According to GGA-PBEsol, an ultrathin sheet of moly disulfide (uniaxially strained in-plane by +0.8%, normal to a shortest lattice vector) has a calculated band-gap energy of 1.8 eV.

At the PBE+D3(BJ) level, Ga4Al2P3As3 (Cm) (+3% uniaxial strain along [010], other dimensions held) shows a calculated band-gap energy of 0.8 eV.

At the LDA level, an ultrathin sheet of stannous iodide (constrained to the GeI2 lattice) shows a frequency of the lowest Γ-point optical mode (negative values denote imaginary frequencies) of 76.26 cm⁻¹.

At the GGA-PBE level, Pb3Hf2TiO9 (P4/mmm, No. 123) (at 4 GPa) shows a mean atomic volume of 13 Å³ per atom.

At the MACE-MPA-0 (machine-learned potential) level, Pb2LaNbO6 (Fm-3m, No. 225) shows a formation energy of -2.2 eV atom⁻¹.

At the MACE-MPA-0 (machine-learned potential) level, ScMnBC (P4mm, No. 99) shows a compression modulus of 135 GPa.

According to rVV10, Zr2NbCN2 (Pm, No. 6) has an average DOS within approximately ±0.2 eV of the Fermi level of 0.559 states/eV per atom.

At the GGA-PBEsol level, titanium(IV) oxide (Pbcn, No. 60) (constrained to the GeO2 lattice) shows an average nearest-neighbor distance ⟨dNN⟩ of 1.829 angstrom and a mean distance between the titanium site and the 6 closest atoms of 1.910 angstrom.

At the PBE+D3 level, Ba2SrSnH8 (P4mm) (remark: doubtful: it includes the strain energy of another functional's geometry) shows a formation energy of -0.3 eV atom⁻¹.

According to LDA, Sc2GaAlO6 (P-6m2) (-1% biaxial strain in the (0001) plane) has an electron effective mass m* of 0.59 m_e.

According to LDA, rock-salt lead monoselenide (Fm-3m, No. 225) has an energy per atom referenced to the Cmcm structure of -41.18 meV atom⁻¹.

At the GGA-PBE level, ScBN2 (P3m1, No. 156) shows an average high-frequency dielectric constant of 7.616.

According to GGA-PBEsol, Al4P2AsSb (Pmm2, No. 25) (under uniaxial strain of +3% in the [001] direction, other dimensions fixed) has a ΔE vs. the undeformed cell of 6.692 meV atom⁻¹ and a uniaxial stress (+ tensile, − compressive) of 3.136 GPa.

According to GGA-PBEsol, HfZrSi2O8 (Pm, No. 6) has a calculated direct band gap of 4.978 eV.

According to PBE+U, GeV2O4 (I212121, No. 24) has a formation energy of -2.2 eV atom⁻¹.

At the SevenNet-l3i5 (machine-learned potential) level, Rb2O6BrCl (Cm, No. 8) (remark: without LO-TO splitting) shows a maximum zone-center phonon frequency (no LO-TO splitting) of 878 cm⁻¹.

According to LDA, a sheet of MnPTe3 (remark: doubtful) has a largest on-site spin moment of 1.590 μB.

According to MACE-MPA-0 (machine-learned potential), Cu2O (Pn-3m) (-1% uniaxial strain along [110]) has a mean atomic volume of 13 Å³ per atom. Measurements on unstrained Cu2O (Pn-3m) find a volume of 12.97 Å³/atom (diffraction).

According to GGA-PBE, Mg4Zn3O7 (R3m, No. 160) (at 8 GPa) has an electron effective mass m* of 0.34 m_e.

At the SevenNet-l3i5 (machine-learned potential) level, InGa4AlAs6 (P3m1, No. 156) shows a formation energy of -0.3 eV atom⁻¹.

At the GW (G0W0 from LDA) level, rhombohedral barium metatitanate (R3m, No. 160) (at 10 GPa) shows a calculated direct band gap of 3.837 eV. In the lab, BaTiO3 (P4mm) at ambient pressure shows a smallest direct gap of 3.05 eV (298 K, optical absorption).

According to PET-OMat-S (machine-learned potential), ordered Sc0.6Al0.4N (Immm, No. 71) has a mean atomic volume of 10 Å³ per atom.

According to GGA-PBEsol, ordered In0.5Al0.5N (P3m1, No. 156) has a formation energy of -0.7 eV atom⁻¹.

At the HSE06@PBE level, aluminum orthotantalate (P-4m2, No. 115) (at 6 GPa) shows a calculated band-gap energy of 5.1 eV.